MgHg₂O₃ (space group P3m1, trigonal) by r²SCAN0 -> theoretical smallest valence-to-conduction band gap at the same k-point 0.961 eV
ordered GaP₀.₄Sb₀.₆ (space group I4̄m2, tetragonal) by HSE06 -> theoretical smallest valence-to-conduction band gap at the same k-point 0.836 eV; vs lab value: GaP0.4Sb0.6 (alloy, zinc blende, F-43m): band gap 1.04 eV (film, 300 K, spectroscopic ellipsometry)
ordered Sc₀.₆Ga₀.₂Al₀.₂N (space group R3m, rhombohedral), +1.5% uniaxial deformation along [0001] by HSE06 -> theoretical smallest valence-to-conduction band gap at the same k-point 3.623 eV
Na₃LuCl₆ (space group R3, rhombohedral) by r2SCAN -> theoretical smallest valence-to-conduction band gap at the same k-point 6.269 eV
ZrSn₃S₇Se (space group P3m1, trigonal) by LDA -> theoretical smallest valence-to-conduction band gap at the same k-point 1.025 eV
CuZn₂GaTe₄ (space group I4̄2m, tetragonal), -1.6% isotropic strain within the (100) plane by HSE06 -> theoretical smallest valence-to-conduction band gap at the same k-point 1.718 eV, strain energy 3.230 meV/atom, mean biaxial stress (tension positive) -1.166 GPa
2H-SnS₂ by HSE06 -> theoretical smallest valence-to-conduction band gap at the same k-point 2.763 eV; vs lab value: smallest direct gap 2.88 eV (CdI2 type (C6), direct transition, optical absorption)
Pb₂SnZnS₄ (space group Pm, monoclinic) by r2SCAN -> theoretical smallest valence-to-conduction band gap at the same k-point 1.935 eV
AgCuAl₂O₄ (space group P6̄m2, hexagonal), -3.6% isotropic strain within the (0001) plane by PBEsol+D3(BJ) -> theoretical smallest valence-to-conduction band gap at the same k-point 1.873 eV
LiInO₂ (space group I4₁/amd, tetragonal) by HSE06@PBE -> theoretical smallest valence-to-conduction band gap at the same k-point 4.011 eV
Ca3AsIBr2 (space group P4/mmm) by DSH -> theoretical smallest valence-to-conduction band gap at the same k-point 2.978 eV
1T-HfSe2 (space group P-3m1) by HSE06+D3(BJ) -> theoretical smallest valence-to-conduction band gap at the same k-point 2.025 eV; vs lab value: smallest direct gap 2.02 eV (1T, reflectivity)
B₃NP₂ (space group Imm2, orthorhombic), -1.5% uniaxial deformation along [010] by HSE06 -> theoretical smallest valence-to-conduction band gap at the same k-point 2.121 eV
C40 MoSi₂, +1.2% isotropic strain within the (101̄0) plane by PBEsol (remark: doubtful: the gap is so narrow that the bands may be crossed or inverted) -> theoretical smallest valence-to-conduction band gap at the same k-point 0.538 eV
TlCdFBr₂ (space group P2₁/m, monoclinic), -1% isotropic strain within the (001) plane by HSE06 -> theoretical smallest valence-to-conduction band gap at the same k-point 4.266 eV
ordered YIn₀.₅Ga₀.₅N₂ (space group Amm2, orthorhombic) by HSE12s+SOC -> theoretical smallest valence-to-conduction band gap at the same k-point 2.385 eV
In4Al2PAs5 (space group P3m1) by HSE06 -> theoretical smallest valence-to-conduction band gap at the same k-point 1.129 eV
ordered CoPSe₀.₂₅S₀.₇₅ (space group R3, rhombohedral), biaxially strained by +2.4% in the (101̄0) plane, cell otherwise fixed by DSH -> theoretical smallest valence-to-conduction band gap at the same k-point 2.385 eV
ordered Mg₀.₅Zn₀.₅Se (space group Pmn2₁, orthorhombic), at the lattice parameters of MgCdSe₂ by B3PW91 -> theoretical smallest valence-to-conduction band gap at the same k-point 2.318 eV
LiIO₃ (space group P6₃, hexagonal), +1.6% isotropic strain within the (0001) plane by PBEsol+D3(BJ) -> theoretical smallest valence-to-conduction band gap at the same k-point 3.882 eV
BaAgBiSe₃ (space group P2₁/m, monoclinic) by PBEsol -> theoretical smallest valence-to-conduction band gap at the same k-point 0.892 eV
SrTiF₆ (space group R3̄m, rhombohedral) by DD-RSH-CAM -> theoretical smallest valence-to-conduction band gap at the same k-point 10.75 eV
SnTiO₃ (space group P2₁/m, monoclinic), -2.4% isotropic strain within the (010) plane by HSE06 -> theoretical smallest valence-to-conduction band gap at the same k-point 3.101 eV
Cs₂AuAs (space group Cmcm, orthorhombic) by LDA (VWN) -> theoretical smallest valence-to-conduction band gap at the same k-point 0.864 eV
Cs₂AgAuTiS₄ (space group C222, orthorhombic), 1 GPa by HISS+SOC -> theoretical smallest valence-to-conduction band gap at the same k-point 3.050 eV
rutile-type ZrO2 (space group P42/mnm), +2% biaxial strain in the (001) plane by HSE12s -> theoretical smallest valence-to-conduction band gap at the same k-point 5.447 eV; vs lab value: unstrained ZrO2 (monoclinic, P21/c): smallest direct gap 5.3 eV (electron energy loss spectroscopy)
CdAl₄P₄Te (space group R3m, rhombohedral), +1% uniaxial deformation along [112̄0] by HSE06 -> theoretical smallest valence-to-conduction band gap at the same k-point 1.575 eV
Ca2IrH5 (space group I4mm), on the lattice of Sr2IrH5 by r2SCAN -> theoretical smallest valence-to-conduction band gap at the same k-point 1.044 eV
chalcopyrite CuInTe₂ by SCAN+rVV10 -> theoretical smallest valence-to-conduction band gap at the same k-point 0.260 eV; vs lab value: band gap 1.0 eV
Ag2HgGeSe2Te2 (space group Fmm2) by HSE06 -> theoretical smallest valence-to-conduction band gap at the same k-point 0.370 eV
KNa₂CdH₅ (space group Immm, orthorhombic), at the lattice parameters of KNa₂MgH₅ by PBE0-1/3 -> theoretical smallest valence-to-conduction band gap at the same k-point 4.330 eV
K₂TeSOF₄ (space group Cm, monoclinic), at the lattice parameters of Rb₂TeSOF₄ by HSE06 -> theoretical smallest valence-to-conduction band gap at the same k-point 3.397 eV